Calculated properties

| Formula | Space group | System | Theory | Remark | Result | observed |
|---|---|---|---|---|---|---|
| CoB | Pnma | +0.8% biaxial strain in the (001) plane | r2SCAN | - | volume 7.6 Å³/atom | unstrained CoB (Pnma): volume 7.86 Å³/atom (diffraction) |
| AgAuPdLa | R3m | - | HSE06 | - | energy of formation -0.64 eV/atom | - |
| A15 SnV3 | Pm-3n | -1.5% uniaxial strain along [110] | r2SCAN | without LO-TO splitting | top optical phonon 269 cm-1 | - |
| PdPt3Te4 | C2/m | - | r2SCAN | - | bulk modulus 122 GPa | - |
| rubidium hexachlorohafnate (Rb2HfCl6) | P-3m1 | - | r²SCAN-L | doubtful | hole mass (harmonic mean over directions) 1.762 m_e | - |
| Ir10WTa | C2/m | - | LDA | - | density of states within about 0.4 eV of the Fermi level 0.650 states/eV per atom | - |
| CdHg4SeTe4 | R3m | +3% biaxial strain in the (11-20) plane | HSE06 | - | energy relative to the unstrained cell 13.38 meV/atom; mean in-plane stress, positive in tension 2.079 GPa | - |
| HfSi2C3 | Pmm2 | - | r2SCAN | - | lowest optical phonon at the zone centre (negative if imaginary) 77.78 cm⁻¹; mean lattice thermal conductivity at 300 K 43.55 W/(m K); mean lattice thermal conductivity at 300 K with a single isotope of each element 46.11 W/(m K) | - |
| Al2Hf4CF | P-3m1 | on the lattice of Hf4Al2CN | WC | - | density of states within about 0.2 eV of the Fermi level 0.385 states/eV per atom | - |
| Ga2Mg3O6 | R3m | - | r²SCAN+rVV10 | doubtful: it includes the strain energy of another functional's geometry | energy of formation -2.57 eV/atom | - |
| Na3ClF2 | P-3m1 | - | LDA | - | mean electron mass 0.50 m_e | - |
| Li2Sr2PBi | P-6m2 | - | PBEsol | - | volume 25.2 Å³/atom | - |
| CuNiIr | I4mm | at 10 GPa | PBEsol | without LO-TO splitting | top optical phonon 289 cm-1 | - |
| BiAu2Cs4Sb | Amm2 | - | r²SCAN50 | - | volume 43.0 Å³/atom | - |
| ordered Hg0.125Zn0.875S0.75Se0.25 | P3m1 | - | PBEsol | - | energy of formation -0.69 eV/atom | - |
| AlGaInN3 | P3m1 | - | mBJ | doubtful | hole mass (harmonic mean over directions) 0.633 m_e | - |